Within DFT (r2SCAN), FeCo2NiN (space group P4/mmm) (remark: without LO-TO splitting) is found to have a maximum zone-center phonon frequency (no LO-TO splitting) of 728 cm^-1.
hexagonal CdGaY (space group P6<sub>3</sub>mc, no. 186) (at 4 GPa) was studied in DFT (PBEsol) (remark: without LO-TO splitting), where its maximum zone-center phonon frequency (no LO-TO splitting) equals 212 cm^-1.
SrCaAuP (space group F-43m) was studied in hybrid DFT (HSE06) (remark: without LO-TO splitting), where its maximum zone-center phonon frequency (no LO-TO splitting) equals 163 cm^-1.
trigonal CsO<sub>8</sub>S<sub>2</sub>Y (space group P-3m1, no. 164) (on the lattice of CsScS2O8) was studied in DFT (PBEsol) (remark: without LO-TO splitting), where its maximum zone-center phonon frequency (no LO-TO splitting) equals 1282 cm^-1.
Within DFT (PBEsol), CdAlBiS (space group R3m) (remark: without LO-TO splitting) is found to have a maximum zone-center phonon frequency (no LO-TO splitting) of 398 cm^-1.
ScIrGa2 (space group Cmcm) was studied in hybrid DFT (HSE06) (remark: without LO-TO splitting), where its maximum zone-center phonon frequency (no LO-TO splitting) equals 228 cm^-1.
Measurements on unstrained CuInO2 (3-layer polytype, R-3m) find a highest zone-centre phonon of 678 cm⁻¹ (powder, Raman). Within hybrid DFT (HSE06), delafossite CuInO<sub>2</sub> (+1.5% uniaxial strain along [11-20], other dimensions held) (remark: without LO-TO splitting) is found to have a maximum zone-center phonon frequency (no LO-TO splitting) of 665 cm^-1.
tetragonal HfInTi (space group P4/nmm, no. 129) was studied in HISS (remark: without LO-TO splitting), where its maximum zone-center phonon frequency (no LO-TO splitting) equals 197 cm^-1.
When GaP (zinc blende, F-43m) is measured, the highest zone-centre phonon is 367 cm⁻¹ (Raman spectroscopy). Within DFT (PBEsol), rock-salt GaP (remark: without LO-TO splitting) is found to have a maximum zone-center phonon frequency (no LO-TO splitting) of 163 cm^-1.
trigonal GeH<sub>6</sub>K<sub>2</sub> (space group P-3m1, no. 164) was studied in DFT (r2SCAN) (remark: without LO-TO splitting), where its maximum zone-center phonon frequency (no LO-TO splitting) equals 1710 cm^-1.
tetragonal ordered BaCdSi<sub>0.25</sub>Ge<sub>0.75</sub> (space group I4mm, no. 107) was studied in SevenNet-0 (machine-learned potential) (remark: without LO-TO splitting), where its maximum zone-center phonon frequency (no LO-TO splitting) equals 161 cm^-1.
Within r²SCAN+D3(BJ), monoclinic ordered Sr<sub>0.5</sub>Ca<sub>0.5</sub>Bi<sub>2</sub>O<sub>4</sub> (space group Cm, no. 8) (+2.4% biaxial strain in the (100) plane, other dimensions held) (remark: without LO-TO splitting) is found to have a maximum zone-center phonon frequency (no LO-TO splitting) of 685 cm^-1.
tetragonal ordered Mg<sub>0.5</sub>Hg<sub>0.5</sub>S (space group I-42d, no. 122) was studied in MACE-MPA-0 (machine-learned potential) (remark: without LO-TO splitting), where its maximum zone-center phonon frequency (no LO-TO splitting) equals 318 cm^-1.
Within hybrid DFT (HSE06), In3Al3P5As (space group Cm) (remark: without LO-TO splitting) is found to have a maximum zone-center phonon frequency (no LO-TO splitting) of 440 cm^-1.
trigonal CF<sub>2</sub>Sc<sub>2</sub> (space group P-3m1, no. 164) was studied in rVV10 (remark: without LO-TO splitting), where its maximum zone-center phonon frequency (no LO-TO splitting) equals 634 cm^-1.
trigonal In<sub>7</sub>Sn<sub>2</sub> (space group P-31m, no. 162) (+1.6% biaxial strain in the (11-20) plane) was studied in DFT (PBEsol) (remark: without LO-TO splitting), where its maximum zone-center phonon frequency (no LO-TO splitting) equals 96 cm^-1.
Within hybrid DFT (HSE06), monoclinic Al<sub>2</sub>Ga<sub>2</sub>N<sub>3</sub>Sb (space group C2, no. 5) (remark: without LO-TO splitting) is found to have a maximum zone-center phonon frequency (no LO-TO splitting) of 628 cm^-1.
Within r²SCAN+D3(BJ), C2ClNO (space group P-1) (at 3 GPa) (remark: without LO-TO splitting) is found to have a maximum zone-center phonon frequency (no LO-TO splitting) of 2313 cm^-1.
Within MACE-MPA-0 (machine-learned potential), tetragonal CdK<sub>2</sub>O<sub>4</sub>Zr (space group I-4, no. 82) (remark: doubtful: it relaxed to a cell whose proportions differ from the given one's by over 8%; without LO-TO splitting) is found to have a maximum zone-center phonon frequency (no LO-TO splitting) of 689 cm^-1.
Within DFT (r2SCAN), cubic CaSnZn<sub>2</sub> (space group Fm-3m, no. 225) (remark: without LO-TO splitting) is found to have a maximum zone-center phonon frequency (no LO-TO splitting) of 187 cm^-1.
Within DFT (r2SCAN), K2PbTiTe4 (space group P2/m) (remark: without LO-TO splitting) is found to have a maximum zone-center phonon frequency (no LO-TO splitting) of 187 cm^-1.
triclinic CuO<sub>6</sub>V<sub>2</sub> (space group P-1, no. 2) (-1% uniaxial strain along [001]) was studied in hybrid DFT (HSE06) (remark: without LO-TO splitting), where its maximum zone-center phonon frequency (no LO-TO splitting) equals 1039 cm^-1.
cubic AcClS (space group F-43m, no. 216) (-0.5% biaxial strain in the (111) plane) was studied in HSE12 (remark: without LO-TO splitting), where its maximum zone-center phonon frequency (no LO-TO splitting) equals 224 cm^-1.
orthorhombic Si<sub>2</sub>Ta<sub>3</sub>Ti (space group Fmm2, no. 42) was studied in hybrid DFT (HSE06) (remark: without LO-TO splitting), where its maximum zone-center phonon frequency (no LO-TO splitting) equals 442 cm^-1.
Within DFT (r2SCAN), trigonal AsGaIn<sub>2</sub>N<sub>2</sub> (space group P3m1, no. 156) (remark: without LO-TO splitting) is found to have a maximum zone-center phonon frequency (no LO-TO splitting) of 622 cm^-1.
Within MACE-MPA-0 (machine-learned potential), MgCd3OTe3 (space group Pm) (remark: without LO-TO splitting) is found to have a maximum zone-center phonon frequency (no LO-TO splitting) of 483 cm^-1.
Within hybrid DFT (HSE06), tetragonal CoPdSn<sub>4</sub> (space group P4/mmm, no. 123) (remark: without LO-TO splitting) is found to have a maximum zone-center phonon frequency (no LO-TO splitting) of 192 cm^-1.
CdZn2STe2 (space group I-4m2) (-1.5% uniaxial strain along [001]) was studied in DFT (r2SCAN) (remark: without LO-TO splitting), where its maximum zone-center phonon frequency (no LO-TO splitting) equals 255 cm^-1.
Rb2InLaI6 (space group R3) (at 1 GPa) was studied in DFT (PBEsol) (remark: without LO-TO splitting), where its maximum zone-center phonon frequency (no LO-TO splitting) equals 137 cm^-1.
MgTiAuCu (space group F-43m) was studied in EAM (force field) (remark: without LO-TO splitting), where its maximum zone-center phonon frequency (no LO-TO splitting) equals 304 cm^-1.
monoclinic As<sub>3</sub>Ga<sub>2</sub>In<sub>2</sub>N (space group Cm, no. 8) was studied in DFT (r2SCAN) (remark: without LO-TO splitting), where its maximum zone-center phonon frequency (no LO-TO splitting) equals 558 cm^-1.
tetragonal Ag<sub>2</sub>Ni<sub>2</sub>SbSn (space group P4mm, no. 99) was studied in hybrid DFT (HSE06) (remark: without LO-TO splitting), where its maximum zone-center phonon frequency (no LO-TO splitting) equals 201 cm^-1.